Computed values

We ran HISS on GeI2Sr4Te (space group #10) (-3% [100] uniaxial strain) and found that its theoretical energy band gap is 0.8 eV. We ran vdW-DF3-opt2 on Si3GeSn2 (space group P3m1) (-0.75% biaxial strain in the (0001) plane) and found that its theoretical energy band gap is 0.0 eV. When YAuOS (space group Cmme) is calculated with HSE06, the theoretical energy band gap is 1.1 eV. When zincblende CdS (space group #216) is calculated with r2SCAN+D3(BJ), the theoretical energy band gap is 1.5 eV. In experiments on it, the band gap is 2.4 eV (sphalerite). When Be5STe4 (space group #160) (+2% biaxial (10-10) strain at constant perpendicular cell length) is calculated with PBEsol, the theoretical energy band gap is 1.5 eV. When orthorhombic NiSi (space group #62) (-2% [001] uniaxial strain) is calculated with r2SCAN, the theoretical energy band gap is 0.0 eV. When unstrained NiSi (Pnma) is measured, the band gap is 0 eV (metallic, no gap). When Al3Ga2N5 (space group #160) (pressurized to 4 GPa) is calculated with r2SCAN, the theoretical energy band gap is 3.5 eV. In experiments on Al0.6Ga0.4N (alloy, wurtzite, P63mc), the band gap is 4.72 eV (film, 295 K, optical transmission). We ran PBEsol+U on NiZrF6 (space group R-3) and found that its theoretical energy band gap is 5.2 eV. We ran HSE06 on Ag3P (space group #59) and found that its theoretical energy band gap is 0.0 eV. We ran PBEsol on kotulskite (PdTe) (+2.4% biaxial (10-10) strain at constant perpendicular cell length) and found that its theoretical energy band gap is 0.0 eV. As measured, unstrained PdTe (P63/mmc) has a band gap of 0 eV (a metal, no gap). When Cs2NaNbSe4 (space group #121) is calculated with HSE06, the theoretical energy band gap is 2.6 eV. We ran HSE06 on Cr2NiO6Sn (space group #146) and found that its theoretical energy band gap is 4.2 eV.